Computed values

[r²SCAN] Cu2O [Pn-3m], -1.2% biaxial strain in the (110) plane: electron effective mass = 0.94 m0 [expt.: unstrained Cu2O (cuprite, Pn-3m): electron mass 1 m_e (single crystal, 1.2 K, magneto-absorption up to 32 T with exciton level fit)]
[PBE] Bi2Ba2O5 [P2_1/c], (001) plane strained biaxially by +2.4%, remaining dimensions unchanged: electron effective mass = 0.66 m0
[SCAN] Sn3HfO8 [P2]: electron effective mass = 0.29 m0
[r²SCAN] SnTiPb2O6 [Pmm2], applied [010]–[001] shear of +1.8%: electron effective mass = 0.64 m0
[PBEsol] InRbBr4 [P2_1/c]: electron effective mass = 0.48 m0
[PBEsol] ordered Cd0.25Zn0.75S0.625Se0.375 [P3m1]: electron effective mass = 0.12 m0
[PBEsol] SrAl2TiO6 [P4/mmm]: electron effective mass = 0.88 m0
[MS2] Al3As2Sb [I-4m2] (remark: doubtful): electron effective mass = 0.35 m0
[PBE] TaLi2SbO6 [R-3]: electron effective mass = 0.63 m0
[PBEsol] ZrAl2SrO6 [I-42m]: electron effective mass = 1.33 m0
[PBE] rock-salt rubidium bromide [Fm-3m], (001) plane strained biaxially by +2%, remaining dimensions unchanged: electron effective mass = 0.38 m0
[r²SCAN] Sc2BeP2S [P-6m2]: electron effective mass = 0.64 m0
[vdW-DF-cx] GaInSc4N6 [Cm]: electron effective mass = 0.41 m0
[GLLB-SC] CaH4ZnO4, 2D sheet, under an in-plane biaxial strain of +1%: electron effective mass = 0.59 m0
[r²SCAN] ordered Ge0.5Si0.5O2 [F-43m]: electron effective mass = 0.50 m0
[PBEsol] Sn2AsPCl2, 2D sheet: electron effective mass = 0.11 m0
[PBEsol] orthorhombic lead(II) chloride, +3% equibiaxial strain in (001) (remark: doubtful): electron effective mass = 1.23 m0
[SCAN] Ba4InNbO8 [C2/m] (remark: doubtful): electron effective mass = 2.26 m0
[PBEsol] ZnSiO3 [C2/m], -2.25% uniaxial strain along [010]: electron effective mass = 0.34 m0
[PBE] Nb2BiCsO7 [P4/mmm]: electron effective mass = 0.55 m0
[PBEsol] T1-phase NaNbO3 [Cmcm], -4.5% biaxial strain in the (001) plane: electron effective mass = 0.43 m0
[mBJ] ordered HfSn0.5Si0.5O4 [Cmm2], +0.75% equibiaxial strain in (010): electron effective mass = 0.56 m0
[PBEsol] Ti2Mg3O7 [Cmc2_1], +1.2% equibiaxial strain in (001): electron effective mass = 2.67 m0
[MS2] ScLi2AsS4 [C2/m]: electron effective mass = 1.02 m0